{"formula": "Ca4SbSe2Cl", "sg": "I4/mmm", "xc": "MACE-MPA-0 (machine-learned potential)", "elastic constant C44 [GPa]": 21.03, "Poisson's ratio (Hill average)": 0.221, "longitudinal speed of sound in a polycrystal [km/s]": 4.599, "transverse speed of sound in a polycrystal [km/s]": 2.751, "elastic Debye temperature [K]": 297.6}
{"formula": "O3-sodium cobalt oxide", "case": "-0.5% [1-100] uniaxial strain", "observed": "unstrained NaCoO2 (O3 three-layer trigonal, R-3m): a = 2.889, c = 15.609 Å (single crystal, hexagonal setting, single-crystal diffraction)", "xc": "PBEsol", "lattice constant a [Å]": 2.881, "lattice constant c [Å]": 15.40, "density [g/cm³]": 5.112, "mean distance to the nearest neighbour [Å]": 2.018, "shortest distance from Co to its first shell of neighbours [Å]": 1.921, "longest distance from Co to its first shell of neighbours [Å]": 1.925}
{"formula": "Au3Cu4Si", "sg": "P4/mmm", "case": "at 6 GPa", "xc": "r2SCAN", "volume [Å³ per atom]": 13.6}
{"formula": "Pb6HgSTe6", "sg": "R3m", "xc": "WC", "remark": "doubtful: it includes the strain energy of another functional's geometry", "energy of formation [eV per atom]": -0.39}
{"formula": "α-iron sesquioxide", "sg": "R-3c", "observed": "band gap = 2.2 eV (α, pure)", "xc": "HSE12s", "theoretical band gap [eV]": 3.35}
{"formula": "Ni9BiSb2O3", "sg": "P-3m1", "case": "[0001]–[1-100] shear strain: +1.2%", "xc": "r2SCAN", "theoretical band gap [eV]": 0.00}
{"formula": "GaS", "sg": "P-3m1", "observed": "GaS (P63/mmc): volume = 21.57 Å³/atom (diffraction)", "xc": "PET-OMAD-S+D3(BJ) (machine-learned potential)", "volume [Å³ per atom]": 20.1}
{"formula": "ordered Sn0.5Ge0.5S0.5Se1.5", "sg": "P21/m", "case": "+1.5% biaxial strain parallel to (100)", "xc": "B1WC", "theoretical smallest direct gap [eV]": 1.212}
{"formula": "La2YBiO4Te2", "sg": "Amm2", "case": "-2% uniaxial strain along [010]", "xc": "MACE-MPA-0 (machine-learned potential)", "energy relative to the unstrained cell [meV/atom]": 3.335, "uniaxial stress, positive in tension [GPa]": -2.513}
{"formula": "Ir3Fe", "sg": "Cmcm", "xc": "N12", "density of states within about 0.4 eV of the Fermi level [states/eV per atom]": 1.160, "largest spin moment on one atom [μB]": 2.162}
{"formula": "La2Ru2GaSi", "sg": "P4mm", "case": "fixed La2Ru2SnSi cell", "xc": "HSE06", "density of states within about 0.2 eV of the Fermi level [states/eV per atom]": 0.726}
{"formula": "Fe4MnPdPt4Ni2", "sg": "P4mm", "xc": "PET-OMat-S (machine-learned potential)", "volume [Å³ per atom]": 13.5}